Computed values

Within HSE, Co substituting for Ca (Co<sub>Ca</sub>) in CaV<sub>2</sub>O<sub>5</sub> in P2<sub>1</sub>/m (1 out of 4) is found to have a theoretical widest gap near the Fermi level of 2.813 eV, a theoretical gap between filled and empty levels of 2.813 eV, a net spin moment of the cell of 3 μB and a largest spin moment on one atom of 2.676 μB.
Within MVS, a neutral Zn vacancy defect (VZn) (site 3 of 3) in Zn<sub>6</sub>S<sub>5</sub>Se in P31m (calculated in a cell of 36 atoms) is found to have a theoretical widest gap near the Fermi level of 3.369 eV and a theoretical gap between filled and empty levels of 0.000 eV.
Within HSE, ordered YSc<sub>1.5</sub>In<sub>1.5</sub>N<sub>4</sub> in P-4m2 is found to have a theoretical widest gap near the Fermi level of 1.235 eV and a theoretical gap between filled and empty levels of 1.235 eV.
Within HSE, Ga<sub>5</sub>Al<sub>2</sub>P<sub>7</sub> in Cm is found to have a theoretical widest gap near the Fermi level of 2.270 eV and a theoretical gap between filled and empty levels of 2.270 eV.
Ga<sub>5</sub>AlPAs<sub>5</sub> in Cm was studied in HSE, where its theoretical widest gap near the Fermi level equals 1.708 eV and its theoretical gap between filled and empty levels equals 1.708 eV.
Sb substituting for As (SbAs) (next to 4 In) in ordered In<sub>0.75</sub>Ga<sub>0.25</sub>P<sub>0.25</sub>As<sub>0.75</sub> in P1 (1 out of 12) was studied in HSE, where its theoretical widest gap near the Fermi level equals 0.485 eV and its theoretical gap between filled and empty levels equals 0.485 eV.
Within evGW@r2SCAN, cubic KTaO<sub>3</sub> is found to have a theoretical widest gap near the Fermi level of 3.235 eV and a theoretical gap between filled and empty levels of 3.235 eV. Measurements on it find a band gap of 3.6 eV (n-type).
Within DD-RSH-CAM, a neutral F vacancy defect (Va<sub>F</sub>) in ZrVO<sub>4</sub>F in C2/m (calculated in a cell of 28 atoms) is found to have a theoretical widest gap near the Fermi level of 3.067 eV, a net spin moment of the cell of 1 μB and a largest spin moment on one atom of 0.461 μB.
Al substituting for Zn (AlZn) (site 3 of 3) in ScZn<sub>3</sub>InO<sub>6</sub> in R3m (1 out of 9) was studied in r²SCAN, where its theoretical widest gap near the Fermi level equals 1.988 eV and its theoretical gap between filled and empty levels equals 0.000 eV.
Cr substituting for Rh (CrRh) in NaRhSe<sub>2</sub> in R-3m (1 out of 7) was studied in evGW0@r2SCAN, where its theoretical widest gap near the Fermi level equals 1.636 eV and its theoretical gap between filled and empty levels equals 1.636 eV.
A Lu dopant on a Sb site (site 1 of 2) in trigonal GST-147 (1/12 substitution) was studied in optB88-vdW, where its theoretical widest gap near the Fermi level equals 0.503 eV and its theoretical gap between filled and empty levels equals 0.503 eV. In the lab, GeSb4Te7 (amorphous) shows an optical gap of 0.5 eV (film, optical transmission).
Within r2SCANh, Se substituting for Pb (SePb) in alpha-PbO<sub>2</sub> (1 out of 8) is found to have a theoretical widest gap near the Fermi level of 1.241 eV and a theoretical gap between filled and empty levels of 1.241 eV. When undoped PbO2 (β, P42/mnm) is measured, the optical gap is 1.7 eV.
Within GGA-PBEsol, CaSeO<sub>3</sub> in P2<sub>1</sub>/c is found to have a theoretical widest gap near the Fermi level of 4.275 eV and a theoretical gap between filled and empty levels of 4.275 eV.
C substituting for O (CO) (next to 2 Sn) in La<sub>2</sub>Sn<sub>2</sub>O<sub>7</sub> in Fd-3m (1 out of 28) was studied in HSE, where its theoretical widest gap near the Fermi level equals 2.333 eV, its theoretical gap between filled and empty levels equals 2.333 eV and its net spin moment of the cell equals 2 μB. As measured, undoped La2Sn2O7 (pyrochlore, Fd-3m) has a band gap of 4.5 eV.
Zr<sub>6</sub>Si<sub>2</sub>O<sub>15</sub>F in P1 (dopants close together) was studied in GGA-PBEsol (remark: doubtful: the moment doesn't fit the electron count, so bands are partly filled on this k-mesh), where its theoretical widest gap near the Fermi level equals 3.566 eV and its theoretical gap between filled and empty levels equals 0.000 eV.
Within HSE12s, a sheet of CoO8Cl2 is found to have a theoretical widest gap near the Fermi level of 6.629 eV, a theoretical gap between filled and empty levels of 6.629 eV and a largest spin moment on one atom of 2.797 μB.
A neutral Se-on-Ge antisite (site 5 of 7) in Ge7S3Se2Te2 in Cm (42-atom cell) was studied in HSE, where its theoretical widest gap near the Fermi level equals 0.429 eV and its theoretical gap between filled and empty levels equals 0.000 eV.
Ga3Al4P2As5 in R3m was studied in HSE, where its theoretical widest gap near the Fermi level equals 1.718 eV and its theoretical gap between filled and empty levels equals 1.718 eV.
CuGa<sub>5</sub>Te<sub>8</sub> in C2 was studied in PBEsol0, where its theoretical widest gap near the Fermi level equals 1.419 eV and its theoretical gap between filled and empty levels equals 1.419 eV.
Within HSE, Te substituting for Br (TeBr) (site 2 of 2) in K<sub>2</sub>SrSnBr<sub>6</sub> in R3 (16.7% Te-doped) (remark: doubtful) is found to have a theoretical widest gap near the Fermi level of 0.620 eV, a net spin moment of the cell of 0.333 μB and a largest spin moment on one atom of 0.194 μB.
Within B3LYP, Ga substituting for Bi (GaBi) in Ba<sub>2</sub>BiTaO<sub>6</sub> in C2/m (1 out of 4) is found to have a theoretical widest gap near the Fermi level of 4.697 eV and a theoretical gap between filled and empty levels of 4.697 eV. When Ba2BiTaO6 (R-3) is measured, the band gap is 3.2 eV (film, 40 nm, optical absorption).
Li<sub>2</sub>MoOF<sub>5</sub> in Cm was studied in revM11 (remark: doubtful), where its theoretical widest gap near the Fermi level equals 9.831 eV.
W substituting for Ca (WCa) in alpha-CaF<sub>2</sub> (1 out of 8) was studied in HSE, where its theoretical widest gap near the Fermi level equals 4.901 eV, its theoretical gap between filled and empty levels equals 1.824 eV and its net spin moment of the cell equals 4 μB. Experimentally, undoped CaF2 (fluorite, Fm-3m) has a band gap of 12.0 eV.
Bi substituting for Ga (BiGa) in alpha-CuGaO<sub>2</sub> (7.69% Bi-doped) was studied in Hartree-Fock+SOC, where its theoretical widest gap near the Fermi level equals 10.31 eV and its theoretical gap between filled and empty levels equals 10.31 eV. When undoped CuGaO2 (R-3m) is measured, the band gap is 2.55 eV (powder, optical absorption).